Computed values

KHCO3 (space group P1) | DFT (PBEsol) | largest longitudinal piezoelectric stress constant 0.88 C/m2 | max. longitudinal piezoelectric d coefficient 33.0 pC/N | highest longitudinal piezoelectric g coefficient 441.3 mV m/N | orientation-optimized shear piezoelectric coefficient 65.0 pC/N | hydrostatic charge constant (dh) 8.8 pC/N | maximum piezoelectric coupling k² of a plate's thickness-extension mode 21.7 %
Cs2Cr2O7 (space group Cm) | r2SCAN meta-GGA | enthalpy of formation -2.02 eV/atom [observed: Cs2Cr2O7 (phase not stated): formation enthalpy = -499.24 kcal/mol (298 K)]
NaBBr4 (space group Cmcm) | r2SCAN meta-GGA | high-frequency relative permittivity 2.99
HfCo3 (space group Pm-3m) | r2SCAN meta-GGA | maximum local magnetic moment 1.21 μ_B | magnetization 0.64 T | abs((N_↑ − N_↓)/(N_↑ + N_↓)) at EF 94 % | energetic preference for ferromagnetism over the lowest-lying alternative ordering 60 meV per magnetic atom [observed: HfCo3 (C15, Fd-3m): saturation moment per atom = 0.09 μB]
KNi2CoO6 (space group P-31m) | r2SCAN+U | enthalpy of formation -1.15 eV/atom
La4Pt3 (space group I-43d) | DFT (PBEsol) | signed spin polarisation of the current (majority +, minority −) 0.0 %
Hg(SCN)2 (space group C2/m) | r2SCAN meta-GGA | calculated density 3.65 g/cc | energy relative to the most stable decomposition products 358 meV/atom | cohesion energy 4.17 eV/atom [observed: density = 3.71 g/cm³ (monoclinic, 298 K)]
HfTiCF2 (space group P3m1) | r2SCAN+rVV10 | mean atomic volume 12.0 Å^3/atom
Ba2YbPt2 (space group P-3m1) | r2SCAN meta-GGA (remark: the magnetic order is undecided) | maximum local magnetic moment 0.27 μ_B | magnetization 0.01 T | abs((N_↑ − N_↓)/(N_↑ + N_↓)) at EF 63 % | energetic preference for ferromagnetism over the lowest-lying alternative ordering -0.2 meV per magnetic atom
YTi3B2 (space group P6/mmm) | DFT (PBEsol) | calculated density 4.70 g/cc | density of states at the Fermi level 1.17 per eV per atom
K2P2S6 (space group Immm) | time-dependent LDA | main EELS peak energy (TDDFT) 18.5 eV
Al6B19O30N5 (space group R3m) | r2SCAN meta-GGA (remark: with a line 93% as strong at 842 cm⁻¹) | wavenumber of the most intense infrared band in the 770–1250 cm⁻¹ region 932 cm^-1
In(SH)S (space group R3m) | r2SCAN meta-GGA | net magnetization 0.00 Bohr magnetons per atom
Cr2AlC MAX phase (space group P63/mmc) | a learned potential, quasi-harmonic to first order, on a structure that the potential relaxed and DFT didn't | thermal expansion coefficient along the c axis at 300 K from a machine-learned potential 6.7 ppm/K [observed: linear thermal expansion coefficient = 12.1 10⁻⁶/K (powder, along c, 298 to 1073 K, high-temperature X-ray diffraction)]
ScRu3Si2 (space group P6/mmm) | r2SCAN meta-GGA | calculated density 7.27 g/cc | energy relative to the most stable decomposition products 212 meV/atom | cohesion energy 5.95 eV/atom | density of states at the Fermi level 0.63 per eV per atom
Cs2TiNiH6 (space group P4/mmm) | r2SCAN+rVV10 | calculated density 4.70 g/cc | energy relative to the most stable decomposition products 290 meV/atom | cohesion energy 2.62 eV/atom | density of states at the Fermi level 0.18 per eV per atom
KAcZr2O6 (space group Cm) | HSE06 hybrid DFT | calculated band-gap energy 5.13 eV
CuTh2PN2 (space group P63/mmc), temperature: 300 | r2SCAN meta-GGA | phonon thermal conductivity κph in the direction where it is highest, from the Boltzmann equation with r2SCAN at 300 K 10.34 W/mK | r2SCAN phonon thermal conductivity κph in the direction of poorest heat conduction at 300 K 4.68 W/mK | κph anisotropy (most conductive over least conductive direction) at T = 300 K in r2SCAN 2.2 | lattice contribution to the thermal conductivity at 300 K (directional average, single isotope per element, r2SCAN + BTE) 8.48 W/mK | mean relative phonon linewidth at 300 K (r2SCAN) 1.4 % | relative coherence contribution to the lattice thermal conductivity at 300 K (BTE, r2SCAN) 2 %
AlCl3 (space group C2/m) | r2SCAN+rVV10 | enthalpy of formation -1.85 eV/atom [observed: formation enthalpy = -704.2 kJ/mol, or -1.825 eV/atom (298.15 K)]
stannite Cu2HgGeS4 (space group I-42m) | r2SCAN with spin-orbit coupling | electronic band gap Eg at the r²SCAN+SOC level 0.28 eV [observed: Cu2HgGeS4 (high-temperature orthorhombic, Pmn21): band gap = 1.6 eV]
BiIrBr6 (space group R3) | r2SCAN meta-GGA | lightest principal electron mass 1.66 m_0 | m*e along the heaviest axis 2.42 m_0 | electron DOS mass 6.01 m_0 | interband spacing to the next-higher band at the electron band edge 0.46 eV | minimum energy separation to the next conduction band for states near the CBM 0.17 eV | effective hole mass mh* along the direction of smallest mass 5.44 m_0
Tl3InCl4 (space group Pmmn) | r2SCAN+rVV10 | calculated density 6.17 g/cc | energy relative to the most stable decomposition products 27 meV/atom | cohesion energy 3.02 eV/atom
NaBeAs2 (space group P4/nmm) | r2SCAN+rVV10, from the optical spectrum | plasma frequency of the conduction electrons 6.64 eV
SrIrSb (space group I41md) | r2SCAN meta-GGA | mean atomic volume 26.5 Å^3/atom
CoNiBe2 (space group Fm-3m) | phonons alone in r2SCAN, at 300 K | electron MFP at 300 K from r²SCAN 26.0 nm
BiMgO(BO3) (space group Pnma) | DD-r2SCANH with spin-orbit coupling | calculated band-gap energy 5.19 eV
Th3Pd5 (space group P-62m) | r2SCAN+rVV10 | mean atomic volume 21.6 Å^3/atom [observed: volume = 21.57 Å³/atom (diffraction)]
TlAgSe (space group Cmce) | r2SCAN+rVV10 | enthalpy of formation -0.30 eV/atom [observed: TlAgSe (phase not stated): formation enthalpy = -74.3 kJ/mol (298 K, EMF)]
HfZrCu (space group P4/nmm) | anisotropic Eliashberg theory in r2SCAN | Tc within anisotropic Migdal-Eliashberg theory at the r2SCAN level 0.1 K
BiIrTe (space group P213) | r2SCAN meta-GGA | static dielectric constant κ 30.9
defect chalcopyrite CdAl2Se4 (space group I-4) | r2SCAN with independent particles and rev-vdW-DF2's gap | independent-particle electronic dielectric constant 6.71 | variation of the optical absorption onset with polarisation 0.11 eV
Os2NbGa (space group Fm-3m) | r2SCAN meta-GGA | enthalpy of formation -0.31 eV/atom